Simulation summary

Compound & Space group & System & Theory & Remark & Result & lab value \\
\hline
ordered GaSe$_{0.75}$S$_{0.25}$ & P3m1, No. 156 & - & PET-OMat-S+D3(BJ) (machine-learned potential) & - & softest optical mode frequency at q = 0 (negative if unstable) 19.52 cm⁻¹ & - \\
hafnium nickel tin half-Heusler & - & - & DFT (LDA) & - & softest optical mode frequency at q = 0 (negative if unstable) 177.3 cm⁻¹ & - \\
Cs$_{3}$SbAsBr$_{9}$ & P3m1, No. 156 & on the lattice of Cs3SbAsI9 & HSE06@PBE & - & computed electronic band gap 3.01 eV & - \\
B$_{2}$NP & P3m1, No. 156 & - & DFT-r2SCAN & without LO-TO splitting & highest phonon wavenumber at q = 0 (without LO–TO splitting) 970 cm⁻¹ & - \\
GeAs$_{2}$S$_{2}$Te$_{2}$ & I-4m2, No. 119 & - & DFT-PBEsol & - & ρ$_{calc}$ 5.664 g/cm³; average nearest-neighbor distance ⟨d$_{NN}$⟩ 2.654 Å; lattice parameter a 5.569 Å; unit-cell parameter c 10.24 Å; mean distance between the arsenic site and the 6 closest atoms 2.762 Å & - \\
Al$_{2}$LuYO$_{6}$ & I$\bar{4}$2m & - & HSE06@PBE & - & computed lowest direct bandgap 5.677 eV & - \\
BaCaMn2O6 & P4/mmm & +1% biaxial strain in the (001) plane & DFT-PBE & not the ground state & lattice strain perpendicular to the (001) planes -0.722 % & - \\
α-PbO2-type titanium dioxide & - & - & PET-OMat-S (machine-learned potential) & - & average volume per atom 10.5 A^3/atom & TiO2 (P42/mnm): volume = 10.41 Å³/atom (diffraction) \\
Sc2AgTiN4 & P-6m2 & -0.5% biaxial strain in the (0001) plane & PET-OMAD-S (machine-learned potential) & - & average volume per atom 12.6 A^3/atom & - \\
L12 LaPd$_{3}$ & - & - & SCAN & doubtful: it includes the strain energy of another functional's geometry & ΔE$_{f}$ -0.83 eV per atom & - \\
GeSb$_{2}$SeTe$_{3}$ & - & freestanding sheet & HSE06@PBE & - & computed electronic band gap 0.52 eV & - \\
ScTeCl & - & freestanding sheet, -1% uniaxial strain along a shortest lattice vector & DFT-r2SCAN & - & hole effective mass m$_{h}$* harmonically averaged over directions 1.653 m0; strain energy E$_{s}$ 0.249 meV per atom; in-plane uniaxial stress (+ tensile, − compressive) -0.135 N/m & - \\
t-hafnium oxide & - & at 5 GPa & DFT-PBEsol & - & average volume per atom 10.6 A^3/atom & HfO2 (P21/c) at ambient pressure: volume = 11.53 Å³/atom (diffraction) \\
W$_{2}$Ta$_{2}$GeSi$_{7}$ & Pm, No. 6 & - & MACE-MPA-0 (machine-learned potential) & without LO-TO splitting & highest phonon wavenumber at q = 0 (without LO–TO splitting) 367 cm⁻¹ & - \\
zinc-blende gallium arsenide & F-43m, No. 216 & +2.25% shear strain between [110] and [001] & GW (G₀W₀@PBE) & - & computed electronic band gap 1.09 eV & unstrained GaAs (zincblende, F-43m): band gap = 1.4 eV \\
FeCoPdAu & Pmmm, No. 47 & - & DFT-PBEsol & - & magnetic moment 1.27 μB per atom & - \\